Simulation summary

r²SCAN gives cesium hexafluorogermanate (Cs$_{2}$GeF$_{6}$) (Fm-3m, #225) (same cell size and shape as Cs$_{2}$SiF$_{6}$) an average nearest-neighbor distance ⟨d$_{NN}$⟩ of 2.109 Å and a ⟨d⟩ from the Ge site to its 6 NNs of 1.806 Å. SCAN predicts that As$_{2}$Ga$_{3}$P (Cm, #8) (remark: doubtful: it includes the strain energy of another functional's geometry) has a total energy minus that of the Cm configuration in which 44% of pairs are unlike of 0.540 meV per atom. PBE+U gives AgCoO$_{2}$Rb (Cccm, #66) a maximum local spin moment of 2.590 Bohr magnetons. LDA predicts that ordered AlP$_{0.25}$As$_{0.25}$Sb$_{0.5}$ (Ama2, #40) has an enthalpy of formation of -0.30 eV atom⁻¹. PBE gives SSe$_{3}$Sn$_{6}$Te$_{2}$ (Pm, #6) (same cell size and shape as Pb$_{6}$SSe$_{3}$Te$_{2}$) a calculated direct band gap of 0.196 eV. PBE predicts that lutetium nickel borocarbide (LuNi$_{2}$B$_{2}$C) (I4/mmm, #139) (at 6 GPa) has a cell volume per atom of 10.3 Å3/atom. PBEsol gives AlGaO$_{3}$ (R3c, #161) (+1% [0001] uniaxial strain) (remark: doubtful) a strain averaged over the two transverse directions of -0.204 %. PBE gives MgSnAs2 (R3m) (-1.5% uniaxial strain along [11-20]) an energy difference ΔE with respect to the unstrained lattice of 1.096 meV per atom and a uniaxial stress σ (positive in tension) of -0.806 GPa. r²SCAN gives Hg$_{3}$Sb (Pmm2, #25) (same cell size and shape as Ag$_{3}$Sb) a mean density of states in a window of roughly ±0.2 eV centred on E$_{F}$ of 0.400 states/eV per atom. PBE gives a sheet of TiSe2 (+2% biaxial strain in its plane) an average nearest-neighbor distance ⟨d$_{NN}$⟩ of 2.579 Å, a height difference Δz between the highest and lowest atoms of 3.043 Å, a shortest Ti nearest-neighbour distance of 2.579 Å and a longest Ti–neighbour distance in the first coordination sphere of 2.579 Å. rSCAN gives nickel trialuminide (NiAl$_{3}$) (R-3m, #166) (-0.75% (0001) biaxial strain) a calculated VBM–CBM gap of 0.00 eV. In experiments on unstrained NiAl3 (Pnma), the band gap is 0 eV (metallic, no gap). LDA gives WHfCSi (R3m) an average band velocity magnitude at E$_{F}$ of 3.637 10⁵ m/s. PET-OMAD-S (machine-learned potential) predicts that CaSnBi2 (P4/mmm) has a cell volume per atom of 28.5 Å3/atom. GLLB-SC predicts that theta-Al2O3 (C2/m) (+4.5% uniaxial strain along [010]) has an average electron effective mass of 0.41 m_e. HSE06@PBE gives BaSrZr2O6 (Amm2) (+1.5% shear strain between [010] and [001]) a calculated direct band gap of 5.498 eV. PBE gives Ge$_{4}$NiPdPt$_{2}$ (Pm, #6) a mean density of states in a window of roughly ±0.2 eV centred on E$_{F}$ of 0.308 states/eV per atom. PBEsol predicts that Cs4LiFeBr8 (P4/mmm) (+3% biaxial strain in the (001) plane) has a calculated VBM–CBM gap of 0.00 eV. CHGNet 0.3.0+D3(BJ) (machine-learned potential) predicts that Sb2Te3 (R-3m) (-0.5% biaxial strain in the (0001) plane) (remark: without LO-TO splitting) has a highest phonon wavenumber at q = 0 (without LO–TO splitting) of 126 1/cm. As measured, unstrained Sb2Te3 (rhombohedral, R-3m) has a highest zone-centre phonon of 165 cm⁻¹ (Raman spectroscopy). PBE predicts that 2H-germanium has a cell volume per atom of 24.1 Å3/atom. When Ge (Fd-3m) is measured, the volume is 22.63 Å³/atom (298 K, diffraction). PBE gives AlCoNi$_{6}$ (P4/mmm, #123) (same cell size and shape as TiNi$_{6}$Al) a magnetization M of 0.59 Bohr magnetons per atom. SevenNet-0 (machine-learned potential) gives Al$_{3}$O$_{6}$Sc (R3, #146) a softest optical mode frequency at q = 0 (negative if unstable) of 234.8 1/cm. r²SCAN predicts that GaSbTi$_{6}$ (P-6m2, #187) (at 2.5 GPa) has a cell volume per atom of 16.7 Å3/atom. r²SCAN predicts that YbC6 (P63/mmc) (-1.5% biaxial strain in the (0001) plane) has a cell volume per atom of 10.0 Å3/atom. LDA gives InBN2 (P-62m) a calculated VBM–CBM gap of 0.92 eV. LDA predicts that TiSiO4 (Cmmm) has an a-axis lattice constant of 6.194 Å, a lattice parameter b of 6.242 Å, a lattice constant c of 2.770 Å, a mass density of 4.340 g cm⁻³ and an average nearest-neighbor distance ⟨d$_{NN}$⟩ of 1.813 Å. PBE predicts that vanadium monoxide (VO) (I-4m2, #119) has a mean density of states in a window of roughly ±0.4 eV centred on E$_{F}$ of 0.837 states/eV per atom. PET-OMAD-S (machine-learned potential) gives CdHgSe2 (R3m) (-3% biaxial strain in the (0001) plane) an energy difference ΔE with respect to the unstrained lattice of 13.02 meV per atom and a mean in-plane normal stress in the tension-positive convention of -2.470 GPa. PBE gives Sr2NbPbO6 (P4/mmm) a cell volume per atom of 15.4 Å3/atom. PBE gives beta-germanium monotelluride (+3% (001) biaxial strain) a cell volume per atom of 29.3 Å3/atom. In the lab, unstrained GeTe (Fm-3m) shows a volume of 27.27 Å³/atom (diffraction). GLLB-SC predicts that HfTi3O8 (Immm) (+2.25% biaxial strain in the (001) plane) (remark: doubtful) has an average electron effective mass of 1.09 m_e. LDA gives CdF$_{6}$Si (P4/mmm, #123) a calculated VBM–CBM gap of 0.00 eV. LDA gives ordered AlSb$_{0.5}$As$_{0.5}$ (Ima2, #46) (remark: doubtful: it includes the strain energy of another functional's geometry) an enthalpy of formation of -0.29 eV atom⁻¹.